Calculated properties

We ran HSE03 on rocksalt MgO(110) (22.5 Å film) and found that its calculated smallest direct gap is 3.239 eV. Experiment gives bulk MgO (Fm-3m) a band gap of 7.8 eV.

When ordered Sn0.5SiGe1.5N4 [Pm] is calculated with r2SCAN, the calculated band gap is 2.72 eV.

When Cs2PtCl3Br3 [R3m] is calculated with PBE, the bulk modulus is 8 GPa.

When the (110) surface of rock-salt PbSe [Fm-3m] (8.6 Å film) is calculated with HSEsol, the electron affinity is 3.53 eV. In the lab, PbSe (Fm-3m) shows an electron affinity of 4.2 eV.

We ran PBE on C6Ta5V [P-3m1] and found that its lattice constant a is 3.138 Å and its lattice constant c is 15.28 Å.

We ran SevenNet-0 (machine-learned potential) on a neutral Si vacancy (site 1 of 2) in MoSiC2 [P3m1] (32-atom cell, from the pure elements) and found that its formation energy is 7.43 eV.

We ran r2SCAN on a Ti(Sc) center (site 1 of 3) in AlN6Sc5 [C2/m] (1 in 10) and found that its substitution energy is 0.33 eV.

We ran PBE on ordered Ge0.5Si0.5O2 [C2221] and found that its calculated band gap is 4.19 eV.

We ran r2SCAN+rVV10 on a sheet of r-BN [R3m] (1 layer) and found that its ionization potential is 6.04 eV.

We ran SCAN on Hf substituting for Zr in ZrV2 [I41/amd] (under -1.2% of biaxial strain in the (001) plane, 25% Hf) and found that its density of states within about 0.4 eV of the Fermi level is 1.807 states/eV per atom.

When ordered Ga0.6Al0.4P0.6As0.4(11-20) [R3m] (5.8 Å film) is calculated with PBE (remark: doubtful: it includes the strain energy of another functional's geometry), the surface energy is 0.76 J/m².

We ran PBEsol on rocksalt CaSe and found that its volume is 25.4 Å³ per atom.

When HfO13Pb4Sb2Sn [Cm] is calculated with LDA, the calculated band gap is 1.35 eV.

We ran rigid-ion Morse (force field) on O8Si2SnZr [Cm] and found that its bulk modulus is 85 GPa.

We ran GFN1-xTB (tight binding) on ordered Al0.25In0.5Ga0.25N [Pm] and found that its shear modulus (Hill average) is 35.51 GPa, its Young's modulus (Hill average) is 93.46 GPa, its Poisson's ratio (Hill average) is 0.316, its Vickers hardness (empirical estimate) is 5.362 GPa, its longitudinal speed of sound in a polycrystal is 4.980 km/s and its transverse speed of sound in a polycrystal is 2.583 km/s.

We ran r2SCAN on ordered Cd0.2Zn0.8Te0.3S0.3Se0.4 [Pm] (remark: doubtful: it includes the strain energy of another functional's geometry) and found that its formation energy is -0.72 eV per atom.

We ran PBE+D3(BJ) on a nanosheet of Sb2SeTe2 [R3m] (1 layer) (remark: doubtful) and found that its electron affinity is 4.02 eV.

When vanadium substituting for titanium in CGeTi2 MAX phase (1 in 16) is calculated with PBEsol (remark: doubtful: it includes the strain energy of another functional's geometry), the substitution energy is 0.69 eV.

We ran r2SCAN on a V(Sc)⁰ center (site 4 of 4) in Al2N7Sc4Y [Cm] (42-atom cell) (remark: doubtful: the moment doesn't fit the electron count, so bands are partly filled on this k-mesh) and found that its net spin moment of the cell is 1.244 μB and its largest spin moment on one atom is 0.143 μB.

When Ba2CuO3 [Immm] is calculated with PBEsol, the lattice constant a is 3.802 Å, the lattice constant b is 4.102 Å, the lattice constant c is 12.99 Å, the density is 6.328 g/cm³, the mean distance to the nearest neighbour is 2.192 Å and the shortest distance between two atoms is 1.913 Å.

We ran PBE+D3(BJ) on a neutral In vacancy (site 1 of 3) in In3AlPAs3 [P3m1] (32-atom cell) and found that its largest spin moment on one atom is 0.603 μB.

We ran r2SCAN on Ta2WSi6 [C222] and found that its lattice constant a is 4.711 Å, its lattice constant b is 8.245 Å and its lattice constant c is 6.519 Å.

When a V(N)⁰ center (site 3 of 5) in ordered Sc0.6Al0.2In0.2N [Cm] (30-atom cell, from the pure elements) is calculated with MACE-MPA-0+D3(BJ) (machine-learned potential), the formation energy is 2.92 eV.

We ran PBE+D3(BJ) on a nanosheet of 1T-CNb2S2 (1 layer) and found that its work function is 5.59 eV.